chalcopyrite-type ZnGeP2 by DFT-PBEsol -> modulus of elasticity in shear (isotropic) 51.3 GPa, isotropic Young's modulus 128 GPa, aggregate Poisson's ratio 0.245, C11 130 GPa, C12 59.0 GPa, C13 60.2 GPa
Si2ON2 (space group Cmc21) by revPBE+D3 -> modulus of elasticity in shear (isotropic) 92.0 GPa, isotropic Young's modulus 209 GPa, aggregate Poisson's ratio 0.138, C11 256 GPa, C12 36.4 GPa, C13 26.6 GPa [measured: shear modulus = 100 GPa (ceramic, 99.6% dense), Young's modulus = 222 GPa (ceramic, hot pressed with 5 wt% MgO, 99% dense), Poisson's ratio = 0.2 (ceramic, extrapolated to zero porosity, MgO additive, ultrasonic phase comparison)]
rock-salt MgS (space group Fm-3m) by PBE0 -> modulus of elasticity in shear (isotropic) 56.0 GPa, isotropic Young's modulus 136 GPa, aggregate Poisson's ratio 0.215, C11 150 GPa, C12 44.6 GPa, C13 44.6 GPa
orthorhombic perovskite NaMnF3 by revPBE -> modulus of elasticity in shear (isotropic) 23.8 GPa, isotropic Young's modulus 61.9 GPa, aggregate Poisson's ratio 0.300, C11 92.3 GPa, C12 34.3 GPa, C13 38.8 GPa
rutile MgF2 (space group P42/mnm, No. 136) by rVV10 -> modulus of elasticity in shear (isotropic) 50.3 GPa, isotropic Young's modulus 129 GPa, aggregate Poisson's ratio 0.282, C11 133 GPa, C12 90.8 GPa, C13 62.1 GPa [measured: shear modulus = 54.7 GPa (298 K, ultrasonic pulse superposition), Young's modulus = 138.5 GPa (tetragonal), Poisson's ratio = 0.271 (polycrystal, 293 K, hot pressed), C11 = 140.8 GPa (single crystal, 300 K), C12 = 88 GPa (single crystal), C13 = 62 GPa (single crystal)]
cubic LiI by optB86b-vdW -> modulus of elasticity in shear (isotropic) 14.9 GPa, isotropic Young's modulus 36.5 GPa, aggregate Poisson's ratio 0.224, C11 40.7 GPa, C12 12.7 GPa, C13 12.7 GPa [measured: shear modulus = 10.89 GPa (rock salt, single crystal, 295 K, Hill average of single-crystal constants, ultrasonic pulse), Young's modulus = 27.45 GPa (NaCl structure, polycrystal, 298 K, Voigt-Reuss-Hill average of single-crystal constants, from single-crystal elastic constants), Poisson's ratio = 0.264 (single crystal, 300 K), C11 = 28.5 GPa (rock salt, single crystal), C12 = 14 GPa (300 K)]
cubic FeS2 by AM05 -> modulus of elasticity in shear (isotropic) 154 GPa, isotropic Young's modulus 361 GPa, aggregate Poisson's ratio 0.171, C11 460 GPa, C12 44.8 GPa, C13 44.8 GPa [measured: shear modulus = 132.5 GPa (pyrite, isotropic polycrystalline average), Young's modulus = 286.8 GPa (pyrite, 298 K, average value), Poisson's ratio = 0.15 (pyrite), C11 = 381.8 GPa (cubic, single crystal), C12 = 31 GPa (single crystal, ultrasonic)]
zircon-type TbPO4 by B3LYP -> modulus of elasticity in shear (isotropic) 62.8 GPa, isotropic Young's modulus 164 GPa, aggregate Poisson's ratio 0.305, C11 257 GPa, C12 26.3 GPa, C13 94.5 GPa
AuIn2 (space group Fm-3m, No. 225) by r2SCAN+D3 -> modulus of elasticity in shear (isotropic) 23.4 GPa, isotropic Young's modulus 63.6 GPa, aggregate Poisson's ratio 0.359, C11 101 GPa, C12 62.2 GPa, C13 62.2 GPa
Ca4Al6WO16 (space group I-43m, No. 217) by rVV10 -> modulus of elasticity in shear (isotropic) 33.1 GPa, isotropic Young's modulus 87.8 GPa, aggregate Poisson's ratio 0.324, C11 106 GPa, C12 71.7 GPa, C13 71.7 GPa
α-Tl by rVV10 -> modulus of elasticity in shear (isotropic) 6.18 GPa, isotropic Young's modulus 17.4 GPa, aggregate Poisson's ratio 0.406, C11 36.1 GPa, C12 28.6 GPa, C13 24.4 GPa [measured: shear modulus = 2.8 GPa (hexagonal), Young's modulus = 7.89 GPa, Poisson's ratio = 0.45 (polycrystal, 295 K), C11 = 40.8 GPa (hexagonal, single crystal, 298 K, adiabatic), C12 = 36.6 GPa (hexagonal, single crystal, 298 K), C13 = 28.96 GPa (alpha, hcp, single crystal, 295 K, adiabatic)]
O'3-NaNiO2 (space group C2/m) by revTPSS -> modulus of elasticity in shear (isotropic) 70.9 GPa, isotropic Young's modulus 179 GPa, aggregate Poisson's ratio 0.259, C11 199 GPa, C12 87.7 GPa, C13 62.9 GPa